DFT results

| Crystal | Symmetry | System | Method | Remark | Result | measured |
|---|---|---|---|---|---|---|
| Zn6P3BrCl2 | P31m | - | r²SCAN+D4+SOC | - | E_form -0.57 eV per atom | - |
| wurtzite cadmium telluride | - | - | r²SCAN+D3(BJ) | - | computed width of the largest electronic gap close to E_F 1.298 eV; computed energy separation between the highest filled and lowest empty states 1.298 eV | CdTe (P63mc): band gap 1.47 eV (film, UV-Vis absorption) |
| cubic Se7Te | Pm-3m | - | PET-OMAD-S (machine-learned potential) | - | compression modulus 72 GPa | - |
| ω-Zr | P6/mmm | (0001) surface, 8.3 Å film | EAM (force field) | - | γ_surf 1.68 J/m^2 | Zr (α (hcp), P63/mmc): mean surface energy 1.9 J/m² |
| tetragonal AuCeSb2(100) surface | P4/nmm | thickness t = 6.6 Å | PBEsol | - | net magnetic moment μ 0.14 Bohr magnetons per atom | - |
| monoclinic AsGa3P2(010) surface | Cm | thickness t = 17.5 Å | PET-OMat-S (machine-learned potential) | - | γ_surf 0.62 J/m^2 | - |
| rhombohedral AlAsInSb | R3m | - | PBEsol | - | E_form -0.19 eV per atom | - |
| trigonal Au2In3Ni2Sn3 | P3m1 | Ga replacing Sn (site 3 of 3), Ga doping level: 11.1% | PBEsol | - | D(E) averaged from about 0.4 eV below to about 0.4 eV above E_F 0.361 states/eV per atom | - |
| CaPt3O4 | Pm-3n | neutral Pt-on-Ca antisite, 32-atom cell | PBE | - | D(E) averaged from about 0.4 eV below to about 0.4 eV above E_F 0.367 states/eV per atom | - |
| Janus SSeSn | - | isolated sheet, 1 monolayer | vdW-DF2 | doubtful: it includes the strain energy of another functional's geometry | E_form -0.18 eV per atom | - |
| hexagonal tungsten disilicide | P6_222 | neutral interstitial O, in the tungsten-rich limit, using a cell of 27 atoms | PBEsol | - | formation energy 1.18 eV | - |
| orthorhombic N3NbTiZr(010) surface | Imm2 | thickness t = 8.8 Å | PBEsol | - | D(E) averaged from about 0.2 eV below to about 0.2 eV above E_F 0.486 states/eV per atom | - |
| triclinic GaIn3Se4 | P1 | - | PBE+D3(BJ) | doubtful: the cell and its end members may not have kept one structure | E_mix (ref. InSe and GaSe, both C2/m) 7.332 meV/atom | - |
| orthorhombic GeSe2Sn | Pmc2_1 | isolated sheet, 1 monolayer | rev-vdW-DF2 | - | E_form -0.21 eV per atom | - |
| tetragonal Li3PS2Se2(100) surface | P-42_1m | thickness t = 15.4 Å | r2SCAN | - | E_vac − E_VBM 6.20 eV | - |
| delafossite CuInO2 | R-3m | (10-10) surface, 5.7 Å film | PBEsol | - | γ_surf 1.35 J/m^2 | - |
| AlBN2 | R3m | C substituting for N (site 4 of 4), 1 in 16 | PBE | - | substitutional energy 3.36 eV | - |
| trigonal BrCrLiP | P3m1 | - | PBEsol | - | electron band mass 1.11 m_0 | - |
| wurtzite AlAs | P63mc | (11-20) surface, 16.2 Å film | MS2 | doubtful: it includes the strain energy of another functional's geometry | γ_surf 0.81 J/m^2 | - |
| wurtzite lithium bromide(10-10) surface | - | thickness t = 14.3 Å | PET-MAD-S 1.6+D3(BJ) (machine-learned potential) | - | γ_surf 0.28 J/m^2 | - |
| orthorhombic indium(I) chloride(001) surface | Cmcm | thickness t = 6.7 Å | rSCAN | - | electron affinity χ 3.17 eV | - |
| monoclinic Ge3SSe3Sn | Pm | neutral vacant Se site (next to 1 Ge and 2 Sn), 32-atom supercell | PBE | - | computed width of the largest electronic gap close to E_F 0.727 eV; computed energy separation between the highest filled and lowest empty states 0.727 eV | - |
| In3AlP4 | Pmm2 | - | HSE06@PBE | - | computed E_gap 1.64 eV | In3AlP4 (alloy, P63mc): band gap 2.05 eV (nanostructure, 300 K, cathodoluminescence) |
| tetragonal Cd2SSe | P-4m2 | - | r2SCAN | - | directionally averaged hole effective mass (harmonic mean) 0.297 m_0; isotropic shear modulus μ (Hill approximation) 16.12 GPa; Young's modulus (Voigt–Reuss–Hill average) 44.17 GPa; E_mix (ref. CdSe and CdS, both F-43m) 5.688 meV/atom; isotropic Poisson ratio (VRH) 0.370; polycrystalline P-wave velocity 3.900 km/s | - |